First-principles data

- Li2BaGeSe2S2 (Fmm2): QSGW calculated band gap 3.91 eV
- VPd3 (Pm-3m), +2.25% uniaxial strain along [111]: HISS (remark: not the ground state) calculated band gap 0.00 eV
- Ti4TaW3Al2 (P4mm): HISS calculated band gap 0.00 eV
- CsRbLi2TiSe4 (P2): N12-SX calculated band gap 2.95 eV
- vacancy-ordered double perovskite Rb2PtCl6 (Fm-3m): HSE06@PBE calculated band gap 3.25 eV
- InAl3PAs3 (Pmm2), -1% uniaxial strain along [010]: DD-r²SCANH calculated band gap 2.08 eV
- NaCdCl3 (Pm-3m): WC calculated band gap 1.74 eV
- Ca6ZrSe8 (Fm-3m), at 1 GPa: DFT (r2SCAN) calculated band gap 2.00 eV
- Pd4Cu3 (R3): PBEsol+DMFT calculated band gap 0.00 eV
- cubic BaF2 (Fm-3m), -2% biaxial strain in the (001) plane: AM05 calculated band gap 7.10 eV [experimental value: unstrained BaF2 (Fm-3m): band gap 10.6 eV (probably a direct gap, at 298 K, by two-photon absorption)]
- NaCuHgGeSSe3 (P1): DFT (r2SCAN) calculated band gap 0.30 eV
- WAlO4 (C2/m), +1.5% shear strain between [100] and [010]: SCAN0 calculated band gap 3.33 eV
- Sr5Se4Te (Immm), +3.6% uniaxial strain along [001]: DFT (LDA) calculated band gap 1.76 eV
- CaCl2 (R-3m): M05 calculated band gap 7.75 eV [experimental value: CaCl2 (Pnnm): band gap 10.5 eV (single crystal, XPS and quantum yield)]
- Mg2SbN (R-3m), at the lattice parameters of Mg2BiN: optB86b-vdW calculated band gap 0.00 eV
- Be3Hg2ZnSe6 (P3m1): DFT (PBEsol) (remark: doubtful: the gap is so narrow that the bands may be crossed or inverted) calculated band gap 0.03 eV
- rock salt AlN, (001) biaxial strain, ε∥ = +2.4%, ε⊥ = 0: hybrid DFT (HSE06) calculated band gap 5.41 eV [experimental value: unstrained AlN (P63mc): band gap 6.1 eV]
- MgCdZnTe3 (P2): r²SCANh calculated band gap 1.66 eV
- CaSb2TiO6 (R3): DFT (PBEsol) calculated band gap 2.81 eV
- CsKAgAs (Ama2): hybrid DFT (HSE06) calculated band gap 1.62 eV
- KNaMg2As2 (P4mm): r²SCAN+D4 calculated band gap 1.58 eV
- Na4Se3S (P3m1): hybrid DFT (HSE06) calculated band gap 1.64 eV
- Zn3SSe2 (I-4m2): GW (G0W0 from r²SCAN) calculated band gap 2.84 eV
- GdCuO2 (P63/mmc), at 4.5 GPa: HSE06+SOC calculated band gap 3.82 eV